DFT-HSE06 gives Bi substituting for Se in stannite Cu2HgSnSe4 (I-42m) (1 in 16) a calculated E_gap (HOMO-LUMO) of 0.000 eV.
MS-B86bl predicts that Sn₃TiS₄Te₄ (No. 8) has a calculated E_gap (HOMO-LUMO) of 0.000 eV.
DFT-HSE06 gives a neutral thallium-on-francium antisite defect in TlNaFr₂Cl₆ (No. 225) (supercell of 40 atoms) a calculated E_gap (HOMO-LUMO) of 3.105 eV.
DFT-PBEsol predicts that Ba2MgAl2As4 (P-1) has a calculated E_gap (HOMO-LUMO) of 0.181 eV.
HSE12s gives Pb substituting for In (next to 1 As and 3 P) in In2Ga4PAs5 (P3m1) (25% Pb) (remark: doubtful: the cell isn't fully relaxed) a calculated E_gap (HOMO-LUMO) of 0.000 eV, a total spin moment ms of the cell of 1 Bohr magnetons and a maximum site-projected spin moment of 0.223 Bohr magnetons.
WC predicts that WCo₂Si₃ (No. 115) has a calculated E_gap (HOMO-LUMO) of 0.085 eV.
sX-LDA predicts that a platinum substitutional on copper in CuSiO₃ (No. 51) (1 in every 6 substituted) (remark: not the ground state) has a calculated E_gap (HOMO-LUMO) of 4.464 eV, a total spin moment ms of the cell of 5 Bohr magnetons and a maximum site-projected spin moment of 0.837 Bohr magnetons.
rVV10 predicts that an antimony substitutional on selenium in CrSeI (No. 11) (1 in every 8 substituted) has a calculated E_gap (HOMO-LUMO) of 0.185 eV.
r2SCAN+D3(BJ) predicts that a nitrogen substitutional on oxygen in PdRaO₂ (No. 63) (1 in every 16 substituted) has a calculated E_gap (HOMO-LUMO) of 0.390 eV.
DD-r2SCANH predicts that a lead substitutional on aluminum (next to 1 In and 3 Se) in AlGa₂InSe₄ (No. 156) (1 in every 6 substituted) has a calculated E_gap (HOMO-LUMO) of 0.628 eV, a total spin moment ms of the cell of 1 Bohr magnetons and a maximum site-projected spin moment of 0.120 Bohr magnetons.
DFT (LDA) gives In3Ga9Al12GeAs23 (Cm) a calculated E_gap (HOMO-LUMO) of 0.000 eV.
DFT-HSE06 predicts that AlIn₅N₅As (No. 156) has a calculated E_gap (HOMO-LUMO) of 0.000 eV.
DD-r2SCANH predicts that a neutral Mg vacancy in MgCdZn2O4 (Pmm2) (32-atom cell) has a calculated E_gap (HOMO-LUMO) of 1.268 eV, a total spin moment ms of the cell of 2 Bohr magnetons and a maximum site-projected spin moment of 0.747 Bohr magnetons.
As measured, Cu3P2O8 (P-1) has an ordered moment of 0.68 μB (for Cu). DFT-HSE06 predicts that Cu₃P₂O₈ (No. 146) (remark: not the ground state) has a calculated E_gap (HOMO-LUMO) of 3.355 eV and a maximum site-projected spin moment of 0.780 Bohr magnetons.
DFT-PBEsol gives a rhenium substitutional on silicon in wurtzite-stannite Cu₂MgSiSe₄ (1 in every 4 substituted) a calculated E_gap (HOMO-LUMO) of 0.000 eV.
DFT-HSE06 gives a neutral vacancy on the silicon sublattice (site 2 of 2) in LuSi₂NbO₈ (No. 82) (supercell of 48 atoms) a calculated E_gap (HOMO-LUMO) of 2.482 eV, a total spin moment ms of the cell of 4 Bohr magnetons and a maximum site-projected spin moment of 0.793 Bohr magnetons.